The (11-20) facet of AlInCdO4 (space group R3m) (film thickness 8.4 Å) was studied in PBE, where its ionization potential (IP) equals 5.84 eV.

The (001) facet of fcc Fe (film thickness 14.0 Å) was studied in PBE (remark: not the ground state; doubtful), where its film thickness (nucleus to nucleus) equals 13.01 Å.

Within r2SCAN+SOC, D019 SnMg3 (remark: doubtful: it includes the strain energy of another functional's geometry) is found to have an E_f of -0.11 eV/atom.

A neutral silicon vacancy defect (site 1 of 5) in W3GeSi5 (space group Cm) (27-atom cell, chemical potentials of the pure elements) was studied in PET-MAD-S 1.6 (machine-learned potential), where its formation energy equals 1.82 eV.

Within PBEsol, Ni is found to have a unit cell dimension a of 3.463 Å, a D_calc of 9.386 g/cc, a mean NN distance of 2.449 Å and a mean bond length at the Ni site for 12-fold coordination of 2.449 Å. Experiment gives it a = 3.52 Å (fcc, 298 K) and a density of 8.9 g/cm³ (fcc, 298 K).

CdS (space group P63mc) was studied in PET-MAD-S 1.6 (machine-learned potential), where its mean atomic volume equals 25.4 Å^3/atom. As measured, CdS (F-43m) has a volume of 24.81 Å³/atom (diffraction).

The (100) facet of InScYN3 (space group C2/m) (film thickness 14.7 Å) was studied in PET-OMat-S (machine-learned potential), where its surface energy equals 2.14 J m⁻².

Within PBEsol, the (001) facet of CuCo2 (space group P2/m) (film thickness 6.1 Å) is found to have a surface energy of 1.98 J m⁻².

An atomically thin sheet of BiSbSe2Te (space group R3m) (3-layer) was studied in LDA, where its electron affinity χ equals 4.93 eV.

The (110) facet of TaTiGe2Si2 (space group F222) (film thickness 6.3 Å) was studied in PBEsol, where its surface energy equals 1.97 J m⁻².

Within r2SCAN+rVV10, an atomically thin sheet of ε-InSe (3-layer) is found to have an ionization potential (IP) of 5.77 eV.

Ti2CTe2 (space group I4/mmm) was studied in r2SCAN+rVV10, where its density of states within about 0.2 eV of the Fermi energy equals 0.650 states/eV per atom.